Computed values

tetragonal CuHf₂Ir₃Si₄ (P-4m2) / PBEsol / stiffness matrix element C33 293.1 GPa / stiffness matrix element C44 52.18 GPa / Poisson's ratio (Voigt–Reuss–Hill average) 0.401 / longitudinal wave velocity of the polycrystalline aggregate 4.646 km s⁻¹ / polycrystalline transverse sound velocity 1.889 km s⁻¹ / Debye characteristic temperature from elastic data 257.5 K
FePt2Ni (P4/mmm), +0.75% biaxial strain in the (001) plane / r2SCAN+SOC / magnetization M 1.27 Bohr magnetons per atom
MnS2 (Fd-3m) / r2SCAN / largest local spin magnetic moment μ_spin 3.193 μ_B [measured: MnS2 (pyrite, Pa-3): ordered moment 5 μB (for Mn)]
tetragonal Au₆CdPt (I4/mmm) / MACE-MPA-0 (machine-learned potential) (remark: without LO-TO splitting) / highest optical phonon frequency at Γ 140 cm^-1
tetragonal RuSiZr (P4/nmm) / LDA (remark: doubtful: it includes the strain energy of another functional's geometry) / formation energy -0.81 eV per atom
monoclinic HfO₅SeZr (Pm) / r2SCAN+D3(BJ) / conduction-band effective mass 0.55 m_0
Pu (I4/mmm) / PBEsol+SOC / electronic DOS in a window of about ±0.4 eV centered on the Fermi energy 3.141 states/eV per atom / largest local spin magnetic moment μ_spin 3.646 μ_B / magnitude of the largest atomic orbital magnetic moment 1.250 μ_B
tetragonal Al₂CaS₄ (I422), -0.8% uniaxial strain along [100] / HSE06 (remark: doubtful) / orientationally averaged effective hole mass (harmonic average) 1.031 m_0
tetragonal CIn₅N₄ (I4/m), +2.25% biaxial strain in the (110) plane / PBEsol / electronic DOS in a window of about ±0.2 eV centered on the Fermi energy 0.462 states/eV per atom / strain energy 10.94 meV/atom / ⟨σ∥⟩ (tension positive) 6.129 GPa
monoclinic C₅H₁₃O₃P (P2₁/c) / r2SCANh / theoretical electronic band gap 6.38 eV
rhombohedral CrFe₃ (R-3m) / WC / electronic DOS in a window of about ±0.2 eV centered on the Fermi energy 1.139 states/eV per atom / ⟨vF⟩ 3.027 10⁵ m/s / spin polarization ratio near the Fermi energy 21.89 % / largest local spin magnetic moment μ_spin 1.973 μ_B
rhombohedral Ba₂CuPt (R3m), -0.75% biaxial strain in the (0001) plane / LDA / mean atomic volume 33.0 Å3/atom
monoclinic C₃H₉Br₂IS (C2/c) / PET-MAD-S 1.6 (machine-learned potential) / mean atomic volume 16.0 Å3/atom [measured: volume 15.46 Å³/atom (293 K, diffraction)]
tetragonal Ag₂F₈RhSr (I-4m2) / r2SCAN / magnetization M 0.08 Bohr magnetons per atom
rhombohedral Cu₃Mo₃Rh₂ (R32) / r2SCAN / bulk modulus K 219 GPa
HfGe2Si3N8 (Pm) / SCAN (remark: doubtful) / orientationally averaged effective hole mass (harmonic average) 1.425 m_0
Pb4Zn3Se7 (R3m) / PBEsol / formation energy -0.44 eV per atom
Fe3CoMnNi (P4mm) / PBEsol+SOC / magnetization M 1.79 Bohr magnetons per atom
tetragonal Fr₂H₄Pd (I4/mmm) / r2SCAN / formation energy -0.31 eV per atom
Al2In2PAsSb2 (Amm2) / PBEsol / formation energy -0.17 eV per atom
C10H15N3O8 (P1) / rVV10 / formation energy -0.60 eV per atom
orthorhombic AuIn₄PdSr₂ (Amm2) / PBEsol / mean atomic volume 24.4 Å3/atom
monoclinic AuCu₅Ge₂Mg₈ (C2/m) / SevenNet-0 (machine-learned potential) / mean atomic volume 16.8 Å3/atom
tetragonal Ag₂Cu₂Ir₃ (I4mm) / TPSS (remark: doubtful: it includes the strain energy of another functional's geometry) / formation energy 0.20 eV per atom
monoclinic C₅H₅ClIAs (P2₁/m), at 1 GPa / r2SCAN+D3(BJ) / a-axis length 7.301 angstrom / b lattice parameter 6.287 angstrom / unit-cell edge length c 8.508 angstrom / ρ 2.588 g/cm3 / mean nearest-neighbor separation 1.300 angstrom / shortest bond length from I to its first coordination sphere 1.639 angstrom
orthorhombic ordered Mg₀.₆Hg₀.₄Se₀.₄Te₀.₆ (Imm2) / DD-r2SCANH / theoretical electronic band gap 1.60 eV
hexagonal Mo₃S₈V (P-6m2) / SOGGA11 (remark: doubtful: the run may have ended in a false, metastable or unconverged electronic or spin state) / magnetization M 0.00 Bohr magnetons per atom
monoclinic Al₃GaN₃Sb (Cm) / r2SCAN / theoretical electronic band gap 0.00 eV
cubic Cu₄F₃H (Pm-3m) / r2SCAN / conduction-band effective mass 0.53 m_0
orthorhombic CrIr₃Rh₂ (Amm2) / MACE-MPA-0 (machine-learned potential) / shear modulus (VRH average) 158.2 GPa / Hill-averaged Young's modulus 406.4 GPa / Poisson's ratio (Voigt–Reuss–Hill average) 0.284 / longitudinal wave velocity of the polycrystalline aggregate 5.611 km s⁻¹ / polycrystalline transverse sound velocity 3.081 km s⁻¹ / Debye characteristic temperature from elastic data 425.7 K
YMnCuP2 (I-4m2) / LDA (remark: not the ground state) / electronic DOS in a window of about ±0.2 eV centered on the Fermi energy 0.612 states/eV per atom / spin polarization ratio near the Fermi energy -28.95 % / largest local spin magnetic moment μ_spin 1.393 μ_B
TiS2 (P63mc) / rev-vdW-DF2 / mean atomic volume 19.1 Å3/atom [measured: TiS2 (C2/m): volume 39.12 Å³/atom (diffraction)]